Simulation summary

According to HSE06@PBE, Zn$_{2}$As$_{2}$O$_{7}$ (zinc pyroarsenate) [C2/m, no. 12] has a calculated lowest direct bandgap of 3.959 eV.
According to PBE0@PBE, willemite-II Si3N4 [I-43d] (-2.4% biaxial strain in the (111) plane) has a calculated lowest direct bandgap of 6.348 eV. As measured, unstrained Si3N4 (c (cubic), Fd-3m) has a band gap of 4.8 eV.
At the DFT-LDA level, ordered Hf$_{0.5}$Ti$_{0.5}$O$_{2}$ [P2$_{1}$/m, no. 11] shows a calculated lowest direct bandgap of 2.873 eV.
At the HSE06 hybrid DFT level, Tl$_{3}$Cu$_{5}$O$_{4}$ [C2, no. 5] shows a calculated lowest direct bandgap of 1.615 eV.
According to HSE06 hybrid DFT, a sheet of CaCdCl4 (+3% uniaxial strain in its plane, at right angles to a shortest lattice vector, other dimensions held) has a calculated lowest direct bandgap of 5.462 eV.
At the DFT (PBEsol) level, ordered Sc$_{0.6}$In$_{0.4}$N [R-3m, no. 166] shows a calculated lowest direct bandgap of 1.792 eV.
At the PBE0 level, YScInN$_{3}$ [P3m1, no. 156] (-1.6% biaxial strain in the (10-10) plane) shows a calculated lowest direct bandgap of 3.857 eV.
At the optB88-vdW level, GeBi$_{2}$S$_{2}$Te$_{2}$ [R3m, no. 160] (at 1.5 GPa) shows a calculated lowest direct bandgap of 0.201 eV.
At the HSE06@PBE level, ordered Ge$_{0.75}$Si$_{0.25}$O$_{2}$ [C2/m, no. 12] (+0.75% uniaxial strain along [100]) shows a calculated lowest direct bandgap of 4.129 eV.
According to DFT (PBEsol), CsFeS2 [Immm] has a calculated lowest direct bandgap of 0.883 eV.
According to HSE06@PBE, CSi$_{5}$N$_{8}$ [I-4, no. 82] (-0.5% uniaxial strain along [001]) has a calculated lowest direct bandgap of 4.038 eV.
At the PBE0@PBE level, RbO$_{4}$Cl [F-43m, no. 216] (+2.4% biaxial strain in the (001) plane) shows a calculated lowest direct bandgap of 7.708 eV.
According to HSE06@PBE, CdZnSSe [P3m1, no. 156] (+1.2% biaxial strain in the (0001) plane) has a calculated lowest direct bandgap of 1.999 eV. Measurements on Cd0.5Zn0.5S0.5Se0.5 (wurtzite, P63mc) find a band gap of 2.43 eV (film, 300 K, optical transmission).
According to r²SCAN+rVV10, Ta$_{2}$MoO$_{8}$ [Cmmm, no. 65] (remark: doubtful: the gap is so narrow that the bands may be crossed or inverted) has a calculated lowest direct bandgap of 0.723 eV.
At the r²SCAN+rVV10 level, ordered WS$_{1.25}$Se$_{0.75}$ [P3m1, no. 156] (-1.5% biaxial strain in the (0001) plane, other dimensions held) shows a calculated lowest direct bandgap of 1.325 eV.
At the HSE06@PBE level, Ga$_{3}$AlP$_{3}$As [Cm, no. 8] (+3% uniaxial strain along [010]) shows a calculated lowest direct bandgap of 2.062 eV.